Ba2InSbSe5 (Cmc21): calculated and measured properties

Band gap
- measured: 1.92 eV (powder)
- calculated, r²SCAN0: 2.37 eV
- calculated, LDA: 0.65 eV
- calculated, G₀W₀@r²SCAN, on the r²SCAN+rVV10 structure: 1.76 eV
- calculated, BEEF-vdW: 0.84 eV
- calculated, optB88-vdW: 0.74 eV
- calculated, TASK, on the r²SCAN+rVV10 structure: 1.65 eV
- calculated, PBE: 0.79 eV
- calculated, DD-RSH-CAM with spin-orbit coupling, on the r²SCAN+rVV10 structure: 1.68 eV
- calculated, LAK, on the r²SCAN+rVV10 structure: 1.36 eV
- calculated, r²SCAN: 1.13 eV
- calculated, PBEsol: 0.71 eV
- calculated, B3LYP, on the r²SCAN+rVV10 structure: 1.83 eV
- calculated, r²SCAN+D4: 1.15 eV
- calculated, PBE0: 2.13 eV

Volume
- measured: 29.56 Å³/atom (153 K, diffraction)
- calculated, vdW-DF3-opt2: 29.77 Å³/atom
- calculated, PBE: 31.02 Å³/atom
- calculated, r²SCAN: 30.61 Å³/atom
- calculated, SevenNet-0+D3(BJ) (machine-learned potential): 29.83 Å³/atom
- calculated, optB86b-vdW: 29.86 Å³/atom
- calculated, HSE06+D3: 28.57 Å³/atom
- calculated, B3LYP: 32.44 Å³/atom
- calculated, PBE0: 30.43 Å³/atom
- calculated, LAK: 32.13 Å³/atom
- calculated, LDA: 28.19 Å³/atom
- calculated, revPBE: 32.13 Å³/atom
- calculated, PBEsol: 29.17 Å³/atom
- calculated, HSE06: 30.47 Å³/atom
- calculated, r²SCANh: 30.5 Å³/atom